r²SCAN predicts that MnCuFeGe3 (space group Imma, #74) has a calculated VBM–CBM gap of 0.0 eV. HSE06 predicts that AgCu2 (space group I4/mmm, #139) (remark: doubtful: it includes the strain energy of another functional's geometry) has a formation enthalpy of 0.1 eV/atom. HSE06 gives a neutral In antisite on the Ni site in LiZrNiIn (space group F-43m, #216) (32 atoms per supercell, pure elements as reference) (remark: doubtful: it includes the strain energy of another functional's geometry) an energy of formation of 2.7 eV. optB88-vdW gives a neutral As antisite on the Ga site (site 4 of 5) in Ga5AlP2As4 (space group Pmm2, #25) (24 atoms per supercell, pure elements as reference) (remark: doubtful: it includes the strain energy of another functional's geometry) an energy of formation of 2.3 eV. HSE06 gives the (100) In4AlPAs4 surface (space group I-4m2, #119) (4.2 Å thick) an E_vac − E_CBM of 3.4 eV. HISS predicts that SrCaN4 (space group C2) has a DOS within ~0.4 eV of EF of 0.324 states/eV per atom. r2SCAN+rVV10 gives Cs2MnBr6 (space group Fm-3m) a largest local magnetic moment (spin contribution) of 3.256 μB. r²SCAN gives LiCu2AgZrSe4 (space group P-42m) a mh* (harmonic average over directions) of 0.696 m_0. LDA gives a (110) film of HfAuAg (≈8-Å-thick layer) a DOS within ~0.2 eV of EF of 0.638 states/eV per atom. rVV10 gives a sheet of MoVTe4 (space group Cm) (3 layers) a DOS within ~0.2 eV of EF of 0.545 states/eV per atom. r²SCAN predicts that a substitutional Zr impurity at the Hf site in MgHfBi (space group I4/mmm, #139) (on 1 of 10 sublattice sites) has a DOS within ~0.4 eV of EF of 0.415 states/eV per atom. optPBE-vdW predicts that the (010) In2Al2AsSb3 surface (space group P1, #1) (11.0 Å thick) has an E_vac − E_CBM of 4.2 eV. r²SCAN predicts that a substitutional Ga impurity at the Pt site (next to 4 Au and 8 Pt) in Pt6AuIn (space group P4/mmm, #123) (on 1 of 24 sublattice sites) has an energy of substitution of -1.0 eV. r²SCAN gives Zn substituting for Hg in MgCdHg2Te4 (space group I-42m) (1 in 8) a cell parameter a of 6.523 Å, a c lattice constant of 12.98 Å, a mean distance between the dopant and its 4 nearest neighbours of 2.679 Å and a relative change in volume per atom of -1.340 %. r²SCAN predicts that plutonium monosulfide (PuS) (space group Fm-3m, #225) has an average volume per atom of 23 Å³ per atom. Experimentally, it has a volume of 21.14 Å³/atom (diffraction). LDA predicts that Ru2IrCo (space group P-6m2, #187) has a DOS within ~0.4 eV of EF of 1.114 states/eV per atom, a spin polarization near EF of 0.61 % and a largest local magnetic moment (spin contribution) of 0.787 μB. r²SCAN gives K2AuI5 (space group C2/m) a calculated VBM–CBM gap of 0.7 eV. BEEF-vdW gives BaSrRu2Ir2O12 (space group C2, #5) (remark: doubtful: it includes the strain energy of another functional's geometry) a mixing energy relative to SrRuIrO6 and BaRuIrO6 in the P312 structure of 4.301 meV atom⁻¹. HSE06 gives a (010)-oriented surface of zinc selenide (ZnSe) (space group Pmmn, #59) (12.3 Å thick) a calculated minimum direct energy gap of 2.630 eV. Measurements on bulk ZnSe (F-43m) find a band gap of 2.58 eV (298 K, direct). r²SCAN gives Y6ZnTe2 (space group P-62m, #189) a DOS within ~0.4 eV of EF of 1.167 states/eV per atom. r2SCAN+SOC gives LaAg2Al3 (space group P6/mmm, #191) a DOS within ~0.4 eV of EF of 0.272 states/eV per atom. PBEsol predicts that a neutral missing vanadium atom (site 3 of 6) in V6SiC3 (space group P2_1/m, #11) (40 atoms/cell) has a DOS within ~0.4 eV of EF of 0.628 states/eV per atom. PBEsol predicts that Ba3FeNb2O9 (space group P-3m1, #164) has a formation enthalpy of -2.8 eV/atom. r2SCAN+rVV10 predicts that a substitutional Se impurity at the Mg site in magnesium metasilicate post-perovskite (space group Cmcm, #63) (on 1 of 6 sublattice sites) has an energy of substitution of 9.2 eV.